Q: What does PET-OMAD-S (machine-learned potential) give for Al substituting for Pb (site 2 of 2) in Pb2SnS3 (space group P21/m) (site fraction 1/8)?
A: The ΔE_sub is -0.50 eV.

Q: What does PBEsol give for a neutral Pt vacancy in ZrPtSi2 (space group Pmc21) (32 atoms per supercell)?
A: The electronic DOS in a window of about ±0.4 eV centered on the Fermi energy is 0.470 states/eV per atom.

Task: estimate the PBE result for L12 VPt3(111) (thickness t = 4.5 Å) (remark: doubtful: it includes the strain energy of another functional's geometry).
Answer: specific surface energy 1.75 J m-2

Task: estimate the HSE06@PBE result for the (100) surface of orthorhombic ZnSiN2 (space group Pna21) (13.2 Å film).
Answer: E_vac − E_VBM 6.53 eV

Task: estimate the PBEsol result for SiGeN2O (space group P21).
Answer: cell volume per atom 12.9 Å³ per atom

Q: What does HSE06 give for ScTaO4(010) (space group P-1) (thickness t = 5.1 Å)?
A: The E_vac − E_VBM is 4.79 eV.

Task: estimate the HSEsol result for a sheet of tetragonal BiOI (space group P4/nmm) (1 layer).
Answer: theoretical direct gap E_g,dir 2.673 eV
In experiments on bulk BiOI (P4/nmm), the smallest direct gap is 1.94 eV (298 K, optical absorption).

Q: What does PBEsol give for the (111) surface of C (space group Fd-3m) (4.1 Å film, hydrogen-capped)?
A: The E_vac − E_CBM is 1.02 eV.

Task: estimate the PBE result for a neutral interstitial Li atom in SrIn2P2 (space group P63/mmc) (30 atoms per supercell) (remark: doubtful).
Answer: net spin magnetization integrated over the cell 0.136 μ_B and maximum site-projected spin moment 0.003 μ_B

Task: estimate the PBE result for a neutral native Mg interstitial in Mg4AlSb (space group R-3m) (24-atom supercell, referenced to the pure elements) (remark: doubtful: it includes the strain energy of another functional's geometry).
Answer: energy of formation 0.60 eV

Task: estimate the r2SCAN result for the (11-20) surface of LuScNi2Sb2 (space group R3m) (4.3 Å film) (remark: doubtful: it includes the strain energy of another functional's geometry).
Answer: specific surface energy 1.39 J m-2

Task: estimate the LDA result for a neutral Se vacancy in rhombohedral GeSe (space group R3m) (32-atom supercell, Ge-rich conditions) (remark: doubtful: it includes the strain energy of another functional's geometry).
Answer: energy of formation 1.90 eV

Q: What does PBEsol+D3 give for a sheet of InGaS2 (space group P-3m1) (1 layer)?
A: The theoretical bandgap energy is 1.98 eV.

Task: estimate the PBE result for a neutral Li vacancy in trigonal LiNbO3 (40 atoms per supercell).
Answer: mean radial displacement of the defect's first coordination shell (positive outward) 0.115 Å and maximum change in position of a host atom 0.151 Å

Q: What does AM05 give for the (001) surface of VPtNi (space group C2/c) (10.7 Å film)?
A: The theoretical bandgap energy is 0.00 eV.

Task: estimate the PET-OMAD-S (machine-learned potential) result for the (010) surface of FeNiB2 (space group Pmn21) (15.6 Å film).
Answer: specific surface energy 2.67 J m-2

Task: estimate the r2SCAN result for a neutral native Cd interstitial in ordered Cd0.25Hg0.75Se (space group P-42m) (-0.5% biaxial (001) strain, 32-atom supercell, elemental reference states) (remark: doubtful: it includes the strain energy of another functional's geometry).
Answer: energy of formation 1.07 eV

Q: What does LDA give for 1T-PtS2 (remark: doubtful: the gap is so narrow that the bands may be crossed or inverted)?
A: The theoretical bandgap energy is 0.11 eV.
Measurements on it find a band gap of 0.95 eV.

Task: estimate the PBEsol result for a neutral Ge vacancy in α-cristobalite GeO2 (space group P41212) (24 atoms per supercell).
Answer: net spin magnetization integrated over the cell 4 μ_B

Q: What does LDA give for Cs6CuAgO2 (space group P-6m2)?
A: The cell volume per atom is 34.9 Å³ per atom.

Task: estimate the SCAN result for C substituting for N in AlN (25% C substitution).
Answer: theoretical maximum bandgap in the neighbourhood of the Fermi energy 2.898 eV and theoretical E_LUMO − E_HOMO 0.000 eV
Experiment gives undoped AlN (2H, P63mc) a band gap of 6.2 eV (300 K).

Q: What does HSE06 give for Si (space group Cmcm) (under +1% of biaxial strain in the (11-20) plane)?
A: The theoretical maximum bandgap in the neighbourhood of the Fermi energy is 1.091 eV and the theoretical E_LUMO − E_HOMO is 1.091 eV.
In the lab, unstrained Si (diamond cubic, Fd-3m) shows a band gap of 1.12 eV (300 K, absorptance spectroscopy with Tauc analysis).

Q: What does PBE+D3(BJ) give for a two-dimensional (2D) nanosheet of In3GaSe3S (space group Cm) (1 layer thick)?
A: The enthalpy of formation is -0.47 eV atom⁻¹.

Task: estimate the PBE result for full-Heusler Co2FeSi(110) (thickness t = 4.0 Å).
Answer: electronic DOS in a window of about ±0.2 eV centered on the Fermi energy 0.814 states/eV per atom, spin polarization ratio near the Fermi energy -34.67 % and maximum site-projected spin moment 2.921 μ_B

Task: estimate the PET-OMAD-S+D3(BJ) (machine-learned potential) result for a two-dimensional (2D) nanosheet of BiSbSeTe2 (space group P2/m) (1 layer thick).
Answer: cleavage energy 0.70 J m-2

Task: estimate the PBEsol result for Pb substituting for Sc in AuScO2 (space group R-3m) (site fraction 1/7) (remark: doubtful).
Answer: net spin magnetization integrated over the cell 0.998 μ_B

Q: What does TPSS give for ordered ZnTe0.25Se0.75 (space group P-43m)?
A: The cell volume per atom is 24.7 Å³ per atom.

Q: What does rev-vdW-DF2 give for a two-dimensional (2D) nanosheet of ordered Sb2Se0.5Te2.5 (space group C2/m) (1 layer thick)?
A: The E_vac − E_CBM is 4.54 eV.

Q: What does HSE06 give for Zr substituting for Sc (site 2 of 2) in LaSc2BiO6 (space group R3) (25% Zr) (remark: doubtful)?
A: The net spin magnetization integrated over the cell is 0.000 μ_B and the maximum site-projected spin moment is 0.000 μ_B.

Q: What does PET-OMat-S (machine-learned potential) give for Cu substituting for Ru in LaRuSi (space group P4/nmm) (site fraction 1/8)?
A: The ΔE_sub is 1.36 eV.

Task: estimate the PBE result for a neutral W vacancy in HfWN2 (space group P-6m2) (36-atom cell).
Answer: mean radial displacement of the defect's first coordination shell (positive outward) 0.136 Å and maximum change in position of a host atom 0.152 Å

Task: estimate the PBE result for Cd2ZnS2Se(010) (space group Imm2) (thickness t = 4.1 Å).
Answer: specific surface energy 0.26 J m-2